Computed values

Crystal  Space group  System  Theory  Calculated band gap [eV]  observed
bismuth tantalate (BiTaO$_{4}$)  Cmc2$_{1}$  +1.5% uniaxial deformation along [100]  DFT (PBE)  2.5  unstrained BiTaO4 (P-1): band gap 2.77 eV (powder, UV-visible diffuse reflectance)